formula  symmetry  case  theory  remark  result  experiment
YWN3  R3c  -  vdW-DF3-opt1  -  volume 12.1 Å³ per atom  -
Ti6RuCu  I4/mmm  -  WC  doubtful: the average over energy may be far from the value at the Fermi level itself, and can even change the other way  density of states within about 0.2 eV of the Fermi level 1.016 states/eV per atom  -
intermetallic Mg3Y4Sn  R-3m  uniaxial strain ∥ [11-20]: -1.6%  HSE06  -  density of states within about 0.2 eV of the Fermi level 0.526 states/eV per atom  -
AgAuCu3In  P-3m1  P-3m1 order with 100% unlike pairs  r2SCAN+D3(BJ)-ATM+SOC  -  density of states within about 0.4 eV of the Fermi level 0.284 states/eV per atom; energy relative to the P3m1 order 4.394 meV/atom  -
galena (lead sulphide)  Fm-3m  (110) biaxial strain, ε = +1%  PET-MAD-S 1.6 (machine-learned potential)  -  energy relative to the unstrained cell 1.629 meV/atom; mean in-plane stress, positive in tension 0.950 GPa  -
Ni5Al3  P3m1  no spin  PBEsol  -  density of states within about 0.4 eV of the Fermi level 1.254 states/eV per atom; energy relative to the ferromagnetic start 13.80 meV per Ni atom  -
lutetium copper oxide (LuCuO2)  R-3m  -  TPSS  doubtful: it includes the strain energy of another functional's geometry  energy of formation -2.39 eV per atom  -
intermetallic Ir3Fe3Cu2  Cmmm  -3.6% (001) biaxial strain, out-of-plane dimension fixed  PBEsol  -  net moment 1.00 μB per atom  -
intermetallic Ir7In  Fm-3m  -  r2SCAN  -  volume 14.8 Å³ per atom  -
Ba2CoAgN  P4/mmm  -  PBEsol  -  energy of formation -0.40 eV per atom  -
NbW5  C2/m  -  LDA  -  volume 15.7 Å³ per atom  -
Cd2PtO4  Cmmm  -  WC  without LO-TO splitting  top optical phonon 556 cm⁻¹  -
Ba3NiNb2O9  P-3m1  -1.5% uniaxial strain along [11-20]  r2SCAN  -  lattice constant a 5.757 Å; lattice constant c 7.098 Å; density 6.589 g/cm³; mean distance to the nearest neighbour 2.150 Å; shortest distance from Ba to its first shell of neighbours 2.836 Å; longest distance from Ba to its first shell of neighbours 2.906 Å  unstrained Ba3NiNb2O9 (1:2 ordered hexagonal perovskite, P-3m1): a = 5.755, c = 7.067 Å, density = 6.554 g/cm³ (theoretical density from lattice parameters)
RbCuC2  P42/mmc  -  AM05  -  calculated smallest direct gap 1.927 eV  -
intermetallic TiIrRhIn  I-4m2  -  OFR2  doubtful: it includes the strain energy of another functional's geometry  energy of formation -0.68 eV per atom  -
intermetallic Ba3Zn2Sn4  C2/m  (001) biaxial strain, ε = -1%  HSE06  -  density of states within about 0.2 eV of the Fermi level 0.207 states/eV per atom; energy relative to the unstrained cell 1.963 meV/atom; mean in-plane stress, positive in tension -0.932 GPa  -
SbS2  C2/m  +3% biaxial strain in the (001) plane, other dimensions held  GW (G0W0@r2SCAN)  -  calculated band gap 1.62 eV  -
intermetallic Ta8Nb3  C2/m  (001) biaxial strain, ε = -1%  r2SCAN  -  lattice constant a 15.38 Å; lattice constant b 4.616 Å; lattice constant c 5.552 Å; density 14.54 g/cm³; mean distance to the nearest neighbour 2.834 Å; shortest distance from Nb to its first shell of neighbours 2.827 Å  -
ordered Mg0.8Cd0.2S0.6Se0.4  R3m  -  r2SCAN  -  hole mass (harmonic mean over directions) 0.565 m_e  -
C24H18N6  P-1  at 0.5 GPa  HSE06+D3  -  calculated band gap 0.60 eV  -
gamma-GaSe  R3m  at 1.5 GPa  vdW-DF3-opt1  -  calculated band gap 0.65 eV  GaSe (R3m) at ambient pressure: band gap = 2.0 eV
intermetallic MoMnFeZn  F-43m  -  PBEsol  -  elastic constant C12 204.1 GPa; elastic constant C44 132.5 GPa; largest spin moment on one atom 0.721 μB; Poisson's ratio (Hill average) 0.327; longitudinal speed of sound in a polycrystal 6.300 km/s; transverse speed of sound in a polycrystal 3.196 km/s  -
Ga2In2BAs5  Imm2  ordered Imm2 structure with 20% unlike-atom pairs  PET-OMAD-S+D3(BJ) (machine-learned potential)  -  volume 22.1 Å³ per atom  -
strontium bismuth oxide (Sr3BiO6)  R-3  -  OFR2  -  energy of formation -2.06 eV per atom  -
ScAgHfTe4  Imma  -  PET-MAD-S 1.6 (machine-learned potential)  -  lowest optical phonon at the zone centre (negative if imaginary) 41.34 cm⁻¹  -
L12 SnPd3  -  +3% (111) biaxial strain, out-of-plane dimension fixed  AK13  -  calculated band gap 0.00 eV  -
Al2Y6CN  P4/mmm  -  SevenNet-0 (machine-learned potential)  -  energy of formation -0.69 eV per atom  -
CsIF  I4/mmm  -  WC  -  mean electron mass 0.89 electron masses  -
PtVSe2Te2  P-3m1  -  vdW-DF-cx  -  net moment 0.21 μB per atom  -
zirconium platinum sulfide (ZrPtS4)  P2/m  uniaxial strain ∥ [001]: +0.5%  TPSSh  -  calculated band gap 1.30 eV  -
lead rhodium fluoride (PbRhF6)  R-3  -  SevenNet-l3i5 (machine-learned potential)  -  elastic constant C44 20.94 GPa; Poisson's ratio (Hill average) 0.240; longitudinal speed of sound in a polycrystal 2.514 km/s; transverse speed of sound in a polycrystal 1.470 km/s; elastic Debye temperature 190.3 K  -
strontium magnesium iridium silicide (SrMg2Ir4Si4)  I-42m  -  r2SCAN  -  volume 17.9 Å³ per atom  -